DFT results

- Ir, +0.75% biaxial strain parallel to (111): DFT-PBE lattice constant a 3.885 Å, ρ 21.78 g cm⁻³, average distance from each atom to its closest neighbor 2.737 Å, shortest bond length from Ir to its first coordination sphere 2.737 Å, maximum first-shell bond length around iridium 2.757 Å, strain along the (111) plane normal -0.385 %; vs experiment: unstrained Ir (fcc, Fm-3m): a = 3.83 Å (298 K), density = 22420 kg/m³ (290 K)
- Al (Fm-3m): DFT-PBE elastic constant C44 35.91 GPa; vs experiment: C44 = 28 GPa (fcc, single crystal, 300 K, literature measurements)
- Sn2ScKO6 (Pmm2): DFT-PBE lattice constant a 3.450 Å, b-axis length 7.819 Å, c 5.212 Å, ρ 4.931 g cm⁻³, average distance from each atom to its closest neighbor 2.097 Å, shortest bond length from Sn to its first coordination sphere 1.988 Å
- Ag2BaSnS4 (C2/m): SCAN (remark: doubtful) D(E) averaged from about 0.2 eV below to about 0.2 eV above EF 0.191 states/eV per atom
- Al4SbAs3 (P3m1): RPBE+D3 hole conductivity effective mass (directional harmonic mean) 0.272 m0
- Ba2ZrRuO6 (Fm-3m): SevenNet-l3i5 (machine-learned potential) volume 14.3 Å^3/atom
- baddeleyite-type HfO2: DFT-HSE06 computed energy gap 5.64 eV; vs experiment: band gap = 5.7 eV (monoclinic)
- zinc-blende GeC (F-43m), -1.5% biaxial strain in the (110) plane: PET-OMAD-S (machine-learned potential) strain energy 7.382 meV per atom, mean in-plane stress (negative in compression) -6.813 GPa
- GaInCu2O4 (P-3m1): DFT (LDA) electron effective mass 0.46 m0
- SiGe3N4O2 (P1): MACE-MPA-0+D3(BJ) (machine-learned potential) frequency of the lowest Γ-point optical mode (negative values denote imaginary frequencies) 141.5 cm⁻¹
- Zn2GaNi (P4/mmm): PW91 D(E) averaged from about 0.2 eV below to about 0.2 eV above EF 0.391 states/eV per atom
- GeSb2Se2Te2, 2D sheet, uniaxial strain εxx = +0.75%, x ∥ shortest lattice vector: DFT-HSE06 (remark: doubtful: the step to a band edge, which was taken from another method's bands, may not hold here) IP 5.80 eV
- SnPbO3 (Amm2): DFT-PBEsol lattice constant a 4.069 Å, b-axis length 5.781 Å, c 5.830 Å, ρ 9.056 g cm⁻³, average distance from each atom to its closest neighbor 2.098 Å; vs experiment: SnPbO3 (phase not stated): density = 8.1 g/cm³
- Al2GaInSb4 (P1), P1 atomic arrangement with 50% mixed pairs: PET-OMAD-S+D3(BJ) (machine-learned potential) volume 29.2 Å^3/atom
- Zn5MgO6 (P3m1): vdW-DF-C09 formation energy from the elements -1.85 eV atom⁻¹
- SiAl7 (P4/mmm): optB86b-vdW volume 16.2 Å^3/atom
- Pb2SnHfO6 (P4/mmm): DFT-PBEsol lattice constant a 4.105 Å, c 8.138 Å, ρ 9.777 g cm⁻³, average distance from each atom to its closest neighbor 2.208 Å, shortest Pb nearest-neighbor distance 2.878 Å
- GeScSbTe4 (R3m), -0.8% biaxial strain parallel to (0001): rev-vdW-DF2 strain along the (0001) plane normal 0.780 %
- MnFe5 (P-3m1): MACE-MPA-0 (machine-learned potential) formation energy from the elements 0.09 eV atom⁻¹
- L12 Ag3Au (Pm-3m): CHGNet 0.3.0 (machine-learned potential) isotropic shear modulus μ (Hill approximation) 17.47 GPa, VRH Young's modulus 49.04 GPa, elastic constant C11 100.3 GPa, elastic constant C12 76.76 GPa, elastic constant C44 22.74 GPa, Poisson's ratio (Hill) 0.403
- CuSbF2Br2 (Pmn21): PBEsol+D3(BJ) (remark: doubtful: it includes the strain energy of another functional's geometry) formation energy from the elements -1.17 eV atom⁻¹
- AlRu (P-6m2): DFT-PBEsol D(E) averaged from about 0.2 eV below to about 0.2 eV above EF 0.554 states/eV per atom, mean carrier speed at the Fermi energy 6.026 10⁵ m/s
- MgZnO2 (R-3m): DFT-PBE volume 9.9 Å^3/atom
- KBe2BO3F2 (R-3c): SevenNet-0 (machine-learned potential) formation energy from the elements -2.87 eV atom⁻¹
- Fe13V4NdTm (R3m): DFT-PBE lattice constant a 8.460 Å, c 12.54 Å
- CO2 (P6_222), 9 GPa: DFT (LDA) computed Eg^dir 6.509 eV
- PbSnO2 (R3m), -1.5% biaxial strain in the (0001) plane: DFT-PBE strain along the (0001) plane normal 1.581 %
- LiMgPdSn (F-43m): DFT-r2SCAN frequency of the lowest Γ-point optical mode (negative values denote imaginary frequencies) 125.7 cm⁻¹
- Sn8Cu5Au3 (P-3m1): SevenNet-0 (machine-learned potential) (remark: without LO-TO splitting) highest phonon wavenumber at q = 0 (without LO–TO splitting) 200 cm⁻¹
- HfGeSi4N8 (Pm), +0.75% uniaxial strain along [010]: DFT-PBEsol lattice constant a 7.842 Å, b-axis length 3.034 Å, c 7.865 Å, ρ 4.777 g cm⁻³, average distance from each atom to its closest neighbor 1.763 Å, shortest bond length from Hf to its first coordination sphere 1.952 Å
- BiTlS2 (P6_3/mmc), lattice fixed to that of TlInS2: DFT-PBEsol computed energy gap 0.00 eV; vs experiment: unstrained BiTlS2 (R-3m): band gap = 0.4 eV
- Ru2CeSi2 (I4/mmm), -3% biaxial strain parallel to (100): DFT-PBEsol computed energy gap 0.00 eV; vs experiment: unstrained Ru2CeSi2 (I4/mmm): band gap = 0 eV (a metal, no gap)